Computed values

With r2SCAN0, we obtain for CeP2S7Tl2 (space group P21/c, No. 14) a volume of 26.4 Å3/atom. Measurements on CeP2S7Tl2 (P21/c) find a volume of 25.06 Å³/atom (175 K, diffraction).

Calculations on PbBiO2Cl (space group Cmcm) with r2SCAN+rVV10 yield a lattice parameter a of 5.619 Å, a lattice constant b of 12.311 Å and a cell length c of 5.569 Å. In the lab, PbBiO2Cl (Cmcm) shows a = 5.627, b = 12.425, c = 5.575 Å (diffraction, on the paper's own axes).

With vdW-DF2, we obtain for Cu3PS4 (space group Pmn21) a volume of 19.4 Å3/atom. As measured, it has a volume of 17.52 Å³/atom (diffraction).

With optB86b-vdW, we obtain for holmium(III) phosphate (space group I41/amd, No. 141) a lattice parameter a of 6.875 Å and a cell length c of 6.022 Å. Experiment gives it a = 6.891, c = 6.031 Å (zircon).

With PBE, we obtain for spinel nickel(II) chromite (space group Fd-3m, No. 227) an E_f of -1.59 eV atom⁻¹. As measured, NiCr2O4 (Fd-3m) has a formation enthalpy of -1375.7 kJ/mol, or -2.0369 eV/atom (cubic, 298 K).

Calculations on zinc blende gallium monoarsenide (space group F-43m, No. 216) with r2SCAN0 yield a C33 of 128 GPa, a C44 of 66.1 GPa and a C66 of 66.1 GPa. In the lab, it shows a C44 of 59.44 GPa (zincblende, single crystal, 298 K, adiabatic).

With r2SCAN, we obtain for gamma-copper monoiodide (space group F-43m, No. 216) a volume of 27.3 Å3/atom. In the lab, CuI (F-43m) shows a volume of 29.08 Å³/atom (diffraction).

With r2SCAN0, we obtain for elpasolite caesium silver bismuth chloride (r2SCAN+rVV10 optimized structure) a calculated Eg (direct) of 4.81 eV.

With PBEsol, we obtain for ClO8Pb2Se2V (space group P21, No. 4) a lattice parameter a of 8.338 Å, a lattice constant b of 5.277 Å, a cell length c of 10.652 Å and a lattice parameter β of 111.73 deg. In experiments on it, a = 8.333, b = 5.317, c = 10.71 Å (single crystal, 293 K, single-crystal X-ray diffraction, on the paper's own axes).

With rVV10, we obtain for AgTe2Tl (space group I-4m2, No. 119) a volume of 30.9 Å3/atom. As measured, AgTe2Tl (I-4m2) has a volume of 29.23 Å³/atom (diffraction).

Calculations on Ga2Ru (space group Fddd, No. 70) with HSEsol yield a lattice parameter a of 4.682 Å, a lattice constant b of 8.089 Å and a cell length c of 8.615 Å. When it is measured, a = 8.19, c = 8.712 Å (orthorhombic TiSi2 type, ceramic, powder XRD, on the paper's own axes).

Calculations on vacancy-ordered double perovskite cesium hexaiodotellurate(IV) with BLYP yield a calculated band gap of 1.45 eV. Experiment gives Cs2TeI6 (Fm-3m) an optical gap of 1.5 eV (powder, 300 K, UV-visible absorption onset).

With revPBE+D3, we obtain for CuAu-I-type platinum manganese a lattice parameter a of 2.765 Å and a cell length c of 3.670 Å. When it is measured, a = 2.83, c = 3.665 Å (L1_0, primitive tetragonal cell).

Calculations on c-diindium trioxide with vdW-DF-cx yield an E_f of -1.68 eV atom⁻¹. In the lab, it shows a formation enthalpy of -221.3 kcal/mol, or -1.919 eV/atom (298 K).

With r2SCANh, we obtain for eta-carbide-type Ni2OTi4 a spin magnetic moment of Ti of 0.47 μ_B and a spin magnetic moment of Ni of 0.52 μ_B.

Calculations on 1T-stannic selenide with PBE+D3 yield a volume of 25.6 Å3/atom. Experiment gives it a volume of 25.64 Å³/atom (diffraction).

Calculations on thallium lead triiodide (space group Cmcm, No. 63) with PBEsol yield a volume of 39.6 Å3/atom. In experiments on it, the volume is 40.81 Å³/atom (diffraction).

With HSE06, we obtain for 6H-B phase of Ba3NiO9Sb2 a calculated band gap of 2.51 eV.

With r2SCAN, we obtain for BaHo2O5Zn (space group Pnma, No. 62) a volume of 13.6 Å3/atom. In experiments on BaHo2O5Zn (Pnma), the volume is 13.85 Å³/atom (diffraction).

With PBEsol, we obtain for olivine-type cadmium orthogermanate an E_f of -1.41 eV atom⁻¹.

Calculations on GeIn2Li2S6 (space group Cc, No. 9) (r²SCAN-relaxed geometry) with G₀W₀@HSE06 yield a calculated Eg (direct) of 3.96 eV. When it is measured, the band gap is 3.45 eV.

With PBE0, we obtain for tetragonal barium molybdate(VI) an E_f of -2.60 eV atom⁻¹. In experiments on it, the formation enthalpy is -370 kcal/mol (298 K).

With RPBE, we obtain for zircon-type holmium vanadate a bulk modulus B0 of 117 GPa. As measured, it has a bulk modulus of 143 GPa (powder, high-pressure X-ray diffraction in argon).

Calculations on CePO4 (space group P21/c) with optB86b-vdW yield an E_f of -3.07 eV atom⁻¹. As measured, it has a formation enthalpy of -1978 kJ/mol, or -3.417 eV/atom (monazite, 298 K).

Calculations on ilmenite-type cobalt titanium trioxide with B3LYP (remark: without LO-TO splitting) yield a highest Γ-point phonon frequency of 698 cm-1. Experiment gives it a highest zone-centre phonon of 695 cm⁻¹ (powder, Raman spectroscopy).

With RPBE, we obtain for magnetoplumbite-type SrM a volume of 11.2 Å3/atom. Measurements on it find a volume of 10.81 Å³/atom (293 K, diffraction).

Calculations on palladium monohydride (space group Fm-3m, No. 225) with PBE yield an E_f of -0.06 eV atom⁻¹.

With r2SCAN, we obtain for Ti3SiC2 (space group P63/mmc) a longitudinal velocity of sound of 9.30 km s⁻¹ and a transverse sound velocity of 5.72 km s⁻¹. In experiments on Ti3SiC2 (P63/mmc), the longitudinal speed of sound is 9.142 km/s (polycrystal, ultrasonic pulse-echo) and the transverse speed of sound is 5.67 km/s (polycrystal, resonant ultrasound spectroscopy).

With vdW-DF3-opt2, we obtain for vaesite (nickel disulphide) a lattice parameter a of 5.591 Å. Experimentally, it has a = 5.687 Å.

Calculations on mullite-type BiMn2O5 with r2SCAN yield an E_f of -1.87 eV atom⁻¹.

With revPBE, we obtain for zinc hexathiohypodiphosphate (space group C2/m, No. 12) (remark: it relaxed far from the starting structure) a lattice parameter a of 6.073 Å, a lattice constant b of 10.520 Å, a cell length c of 9.470 Å and a lattice parameter β of 107.57 deg. As measured, Zn2P2S6 (C2/m) has a = 5.97 Å (on the paper's own axes).

Calculations on Rh2O3 (space group R-3c) with revPBE yield a volume of 11.0 Å3/atom.